B2SbAs in P-4m2
functional: r2SCAN
bulk modulus B0: 120 GPa

Mg2ZnBN3 in P63/mmc
functional: PET-OMAD-S (machine-learned potential)
bulk modulus B0: 115 GPa

Ti4AlC2N3 in R3m
functional: PET-OMat-S (machine-learned potential)
bulk modulus B0: 250 GPa

ZrSiS4 in I41/amd
functional: r2SCAN
bulk modulus B0: 88 GPa

La5Se4S in I4/mmm
functional: PET-OMAD-S (machine-learned potential)
bulk modulus B0: 80 GPa

Nb3CrAl2B2 in P3m1
functional: r2SCAN
bulk modulus B0: 164 GPa

YTaBi2O8 in Imm2
functional: SevenNet-0 (machine-learned potential)
bulk modulus B0: 126 GPa

LiCa2AlSe4 in I-4
functional: PET-MAD-S 1.6 (machine-learned potential)
bulk modulus B0: 35 GPa

C24H10F24N10Ir2 in P-1
functional: rVV10
bulk modulus B0: 11 GPa

niobium metal in Fd-3m
functional: r2SCAN
bulk modulus B0: 178 GPa
observed: Nb (Im-3m): bulk modulus 170 GPa

TaNbW2Co8 in P3m1
functional: PET-OMat-S (machine-learned potential)
bulk modulus B0: 222 GPa

MnNi2Al3 in P4/mmm
functional: MACE-MPA-0 (machine-learned potential)
bulk modulus B0: 130 GPa

W3OsS4 in P-1
functional: PBEsol
bulk modulus B0: 182 GPa

Pb2AlNbO6 in Fm-3m
functional: PBEsol
bulk modulus B0: 186 GPa

Pt5CuP in P4/mmm
functional: PET-OMat-S (machine-learned potential)
bulk modulus B0: 213 GPa

HgMg5Se4Te2 in P3m1
functional: PET-OMat-S (machine-learned potential)
bulk modulus B0: 40 GPa

MgSc2SiO6 in R-3
functional: r2SCAN
bulk modulus B0: 158 GPa

Ca2Ag in I4/mcm
functional: PET-OMAD-S (machine-learned potential)
bulk modulus B0: 30 GPa

C6H6AlIO2 in P-1
functional: rVV10
bulk modulus B0: 13 GPa

Ni5RuAl6 in Cmmm
functional: PET-OMat-S (machine-learned potential)
bulk modulus B0: 164 GPa

SPF3 in Pnma
functional: SevenNet-0+D3(BJ) (machine-learned potential)
remark: doubtful: it relaxed to a cell whose proportions differ from the given one's by over 8%
bulk modulus B0: 12 GPa

MgCdS2 in P-3m1
functional: r2SCAN
bulk modulus B0: 80 GPa

Ba2AsH in P4/nmm
functional: PBEsol
bulk modulus B0: 36 GPa

MnFePd3Ni3 in C2/m
functional: PBEsol
bulk modulus B0: 199 GPa

SnGeO4 in I41/amd
functional: PET-OMat-S+D3(BJ) (machine-learned potential)
bulk modulus B0: 180 GPa

Ta2Zr2S6TeSe in Cm
functional: PET-OMAD-S (machine-learned potential)
bulk modulus B0: 28 GPa

Pt5NiSb in P4/mmm
functional: PET-OMat-S (machine-learned potential)
bulk modulus B0: 185 GPa

TiTaRh5Pt in Pmm2, on the lattice of TiTaCo5Pt
functional: PET-OMat-S (machine-learned potential)
bulk modulus B0: 525 GPa

C10H12N4O5Se in P1
functional: rVV10
bulk modulus B0: 22 GPa

Nb6Pd3Au in Amm2
functional: PBEsol
bulk modulus B0: 198 GPa

LiSeO4 in P-1
functional: PBEsol
bulk modulus B0: 35 GPa

CuCrCl3Br in P1
functional: PET-OMat-S (machine-learned potential)
remark: not the ground state
bulk modulus B0: 5 GPa